First-principles data

Crystal & Space group & System & Method & Remark & Result & lab value \\
\hline
Ca$_{3}$AsI$_{3}$ perovskite & - & - & WC & - & calculated VBM–CBM gap 1.19 eV & - \\
ordered AgI$_{0.5}$Br$_{0.5}$ & P4/mmm, #123 & - & PET-OMAD-S (machine-learned potential) & - & relative energy E$_{rel}$ (reference: P4/nmm ordering) 2.223 meV/atom & - \\
CoNi6Cu & P4/mmm & -0.8% uniaxial strain along [001] & PBE & - & N(E) within ~0.2 eV of E$_{F}$ 1.150 states/eV per atom; DOS spin polarization near E$_{F}$ -70.70 %; largest local spin magnetic moment μ$_{spin}$ 1.769 μ_B & - \\
HfSiO4 & Cmmm & -1.2% biaxial strain in the (001) plane & PBE & without LO-TO splitting & top zone-centre optical mode 854 cm^-1 & unstrained HfSiO4 (I41/amd): highest zone-centre phonon = 1018 cm⁻¹ (Raman spectroscopy) \\
BaPd2PSb & P4mm & on the lattice of BaPd2PAs & rVV10 & - & N(E) within ~0.2 eV of E$_{F}$ 0.397 states/eV per atom & - \\
SnTi$_{2}$O$_{6}$ & C2, #5 & +0.5% biaxial strain in the (001) plane & rigid-ion Morse (force field) & doubtful: this method may have relaxed the cell to another structure than the given one & strain energy E$_{s}$ 0.201 meV/atom; average in-plane stress (tensile positive) 0.311 GPa & - \\
Ge$_{2}$BiSbS$_{5}$ & R3m, #160 & - & optB88-vdW & - & volume 24.6 Å³ per atom & - \\
Hf$_{3}$Nb$_{2}$Se$_{10}$ & I4/mmm, #139 & - & LDA & doubtful: it includes the strain energy of another functional's geometry & formation enthalpy -0.71 eV/atom & - \\
W$_{2}$Mo$_{2}$Ge$_{3}$Si$_{5}$ & Amm2, #38 & - & PBEsol & - & N(E) within ~0.4 eV of E$_{F}$ 0.170 states/eV per atom & - \\
MnAu & Pm$\bar{3}$m, #221 & - & LDA & not the ground state & magnetization M 1.95 μB per atom & - \\
TiTaCo3Al3 & P-4m2 & - & PET-OMat-S (machine-learned potential) & - & Hill shear modulus 58.26 GPa; Young's modulus (Voigt–Reuss–Hill average) 154.6 GPa; second-order elastic constant C$_{11}$ 186.9 GPa; second-order elastic constant C$_{12}$ 128.5 GPa; second-order elastic constant C$_{13}$ 124.2 GPa; second-order elastic constant C$_{33}$ 209.6 GPa & - \\
tetragonal bismuth oxychloride & - & +4.5% uniaxial strain along [110], other dimensions held & PBE+D3(BJ) & - & ⟨d$_{NN}$⟩ 2.591 Å; d$_{min}$(O–first shell) 2.354 Å; largest O–ligand distance in the first coordination shell 2.354 Å & - \\
AgCuAl$_{2}$ & P2/m, #10 & -1.2% biaxial strain in the (001) plane & PBE & without LO-TO splitting & top zone-centre optical mode 314 cm^-1 & - \\
KNbO3 & P4mm & -1.6% biaxial strain in the (001) plane & HSE06@PBE & - & calculated minimum vertical band gap 4.499 eV & - \\
Pb2Si & Imm2 & - & PBEsol & - & calculated VBM–CBM gap 0.00 eV & - \\
MgZnO2 & P-4m2 & at 8 GPa & GW (G₀W₀@PBE) & - & calculated minimum vertical band gap 3.958 eV & MgZnO2 (alloy, P63mc): band gap = 4.5 eV (film) \\
Sc$_{3}$BN$_{4}$ & P3m1, #156 & - & GW (G₀W₀@PBEsol) & - & calculated minimum vertical band gap 3.319 eV & - \\
Cu & Fm-3m & - & PET-MAD-S 1.6 (machine-learned potential) & - & incompressibility 132 GPa & bulk modulus = 131 GPa \\
NiAl$_{7}$ & I4/mmm, #139 & - & r2SCAN & without LO-TO splitting & top zone-centre optical mode 378 cm^-1 & - \\
CdHgSSe & P3m1 & +1.6% uniaxial strain along [0001] & Stillinger-Weber (force field) & - & volume 26.6 Å³ per atom & - \\
In$_{2}$As$_{2}$AlP$_{5}$ & R3m, #160 & - & GFN1-xTB (tight binding) & - & Hill shear modulus 17.24 GPa; Young's modulus (Voigt–Reuss–Hill average) 46.25 GPa; second-order elastic constant C$_{11}$ 107.8 GPa; second-order elastic constant C$_{12}$ 84.19 GPa; second-order elastic constant C$_{13}$ 11.28 GPa; second-order elastic constant C$_{33}$ 61.26 GPa & - \\
low cristobalite (silica) & - & +4.5% shear strain between [001] and [100] & HSE06 & - & calculated minimum vertical band gap 7.503 eV & unstrained SiO2 (P42/mnm): optical gap = 8.75 eV (single crystal, 290 K, optical absorption threshold) \\
ordered HgS$_{0.25}$Se$_{0.75}$ & P3m1, #156 & +2.4% biaxial strain in the (0001) plane & Stillinger-Weber (force field) & - & strain energy E$_{s}$ 8.765 meV/atom; average in-plane stress (tensile positive) 2.105 GPa & - \\
ordered Si$_{0.5}$Sn$_{0.5}$ & Pm$\bar{3}$m, #221 & - & LDA & doubtful: it includes the strain energy of another functional's geometry & total energy with respect to the P2/c structure 171.4 meV/atom & - \\